MgScZn₄ (Pmmm, no. 47) by r2SCAN => bulk modulus B0 75 GPa
10H-zinc monosulfide by SevenNet-l3i5 (machine-learned potential) => mean atomic volume 20.2 A^3/atom [experiment: volume = 19.76 Å³/atom (10-layer polytype, diffraction)]
Hf₃GeO₈ (P4̄3m, no. 215) by PET-OMAD-S (machine-learned potential) => bulk modulus B0 240 GPa
Cu₂AuSn₂ (P3m1, no. 156), at 3 GPa by PET-OMat-S (machine-learned potential) => lowest zone-center optical phonon frequency (negative if imaginary) 45.54 cm⁻¹
SrLa (P6̄m2, no. 187), on the lattice of CaLa by LDA => electronic DOS in a window of about ±0.2 eV centered on the Fermi energy 1.614 states/eV per atom, average Fermi velocity 2.447 10⁵ m/s
Ga4AlP2As3 (R3m), +3% biaxial strain in the (0001) plane by PBEsol => lowest zone-center optical phonon frequency (negative if imaginary) 45.68 cm⁻¹
beta-hafnium molybdate, +1% biaxial strain in the (001) plane by PBEsol (remark: without LO-TO splitting) => top zone-centre optical mode 1004 cm⁻¹
Mg2CdP2 (P3m1) by PET-OMAD-S (machine-learned potential) => bulk modulus B0 64 GPa
BaIrF6 (R-3m), +1.5% biaxial strain in the (11-20) plane, other dimensions held by PBEsol (remark: without LO-TO splitting) => top zone-centre optical mode 602 cm⁻¹
TiNbC₂ (R3m, no. 160) by vdW-DF3-opt2 => lowest zone-center optical phonon frequency (negative if imaginary) 195.1 cm⁻¹
SnTaSbO₆ (C2, no. 5) by HSEsol (remark: doubtful: it includes the strain energy of another functional's geometry) => SnSb₂O₆–SnTa₂O₆ mixing energy (C2/c endmembers as reference) -15.33 meV atom⁻¹
Mg₂NiCu (Fm3̄m, no. 225) by HSE06 => heat of formation -0.12 eV/atom
Ba₂InO₃F (P4/nmm, no. 129), -2% biaxial strain in the (001) plane by DD-PBE0 => theoretical minimum direct band gap 5.680 eV
Bi₆O₈S (R3̄, no. 148) by r2SCAN => mean electronic dielectric constant ε∞ 6.213, long-wavelength index of refraction (isotropic average) 2.493
NaInSe₂ (P3̄m1, no. 164) by PBEsol => theoretical energy gap 1.02 eV
RuCuTi2 (Fm-3m), on the lattice of RuCuAl2 by SCAN => electronic DOS in a window of about ±0.2 eV centered on the Fermi energy 0.642 states/eV per atom, average Fermi velocity 3.806 10⁵ m/s